Compound  Space group  System  Functional  Remark  Result  expt.
trigonal Mg3Cd2ZnSe6  P3m1  -  DFT (r2SCAN)  -  directionally averaged hole effective mass (harmonic mean) 0.481 mₑ  -
monoclinic Ga3Al5PAs7  Pm  uniaxially strained by -0.8% along [001]  DFT (r2SCAN)  -  effective mass of electrons 0.17 mₑ  -
orthorhombic Ca4RhAl3  Pmm2  -  AM05  doubtful: it includes the strain energy of another functional's geometry  heat of formation -0.25 eV atom⁻¹  -
monoclinic Cu2ZnY2S5  Cm  -  DFT (r2SCAN)  -  effective mass of electrons 0.59 mₑ  -
orthorhombic PdNi3B2  Fmm2  -  hybrid DFT (HSE06)  -  calculated E_gap 0.00 eV  -
monoclinic CH6N4O4  P21/c  P = 8 GPa  PBEsol+D3  -  directionally averaged hole effective mass (harmonic mean) 2.061 mₑ  -
monoclinic Mg3Y2Lu2Co2  Pm  -  PET-OMat-S (machine-learned potential)  -  energy per atom referenced to the P2/m atomic arrangement -6.393 meV atom⁻¹  -
Pd8AgGe2  C2/m  -  DFT (r2SCAN)  -  calculated E_gap 0.00 eV  -
tetragonal Ta8Ru  I4/mmm  -  PET-OMAD-S (machine-learned potential)  -  mean atomic volume 17.1 Å^3/atom  -
cubic Sr2NCl  Fd-3m  -  vdW-DF-cx  -  effective mass of electrons 0.47 mₑ  -
tetragonal CsHfSb  P4/nmm  -  DFT (LDA)  doubtful: it includes the strain energy of another functional's geometry  heat of formation -0.32 eV atom⁻¹  -
orthorhombic Y2Ga4AlInN8  Amm2  -  hybrid DFT (HSE06)  -  calculated minimum direct band gap 2.697 eV; median optical transition energy 7.393 eV  -
SrCaNI  R3m  -  DFT (PBEsol)  -  heat of formation -1.29 eV atom⁻¹  -
XeC2O4F2  C2/m  at 1 GPa  rVV10  -  lowest optical-branch frequency at the BZ center (negative for an imaginary mode) 64.21 1/cm  -
cubic RhFe7  Fm-3m  -  DFT (r2SCAN)  -  mean atomic volume 12.5 Å^3/atom  -
tetragonal Al2Cu  I4/mmm  -  DFT (r2SCAN)  -  longitudinal wave speed c_L in a polycrystal 5.729 km/s; transverse sound velocity v_t of the polycrystalline aggregate 2.549 km/s; Debye temperature derived from elastic moduli 353.8 K  Al2Cu (I4/mcm): Debye temperature = 402 K (single crystal, from elastic constants, pulse-echo-overlap elastic constants at 4.2 K)
C8H22N2O20  P-1  at 1.5 GPa  rev-vdW-DF2  doubtful: the cell's symmetry or starting geometry may have kept it from a lower structure  effective mass of electrons 8.19 mₑ  -
hexagonal ZnAt2  P63mc  -  GAM  -  directionally averaged hole effective mass (harmonic mean) 0.503 mₑ  -
Ta4CrMn3  P4/mmm  -  rMS-RPBEl  doubtful: it includes the strain energy of another functional's geometry  heat of formation -0.21 eV atom⁻¹  -
rhombohedral ordered Ni3Si0.5Ge0.5  R-3m  +1.5% strain along the [0001] axis, no transverse cell relaxation  DFT (PBEsol)  -  D(E) averaged from about 0.4 eV below to about 0.4 eV above E_F 0.672 states/eV per atom; elastic strain energy 2.639 meV atom⁻¹; applied uniaxial stress (σ > 0 for tension) 5.717 GPa  -
AuNiSn  P-62m  -  r²SCAN+rVV10  -  mean atomic volume 16.6 Å^3/atom  -
orthorhombic Sr3Cu2Sn2  Immm  -  DFT (r2SCAN)  -  D(E) averaged from about 0.2 eV below to about 0.2 eV above E_F 0.545 states/eV per atom  -
tetragonal TaP  I41md  -  DFT (r2SCAN)  -  Voigt–Reuss–Hill shear modulus 123.1 GPa; polycrystalline Young's modulus (Hill) 310.1 GPa; C11 370.9 GPa; C12 171.9 GPa; C13 137.9 GPa; C33 309.7 GPa  -
rhombohedral Pb6CdSTe6  R3m  -0.5% biaxial strain parallel to (0001)  PET-MAD-S 1.6 (machine-learned potential)  -  mean atomic volume 32.6 Å^3/atom  -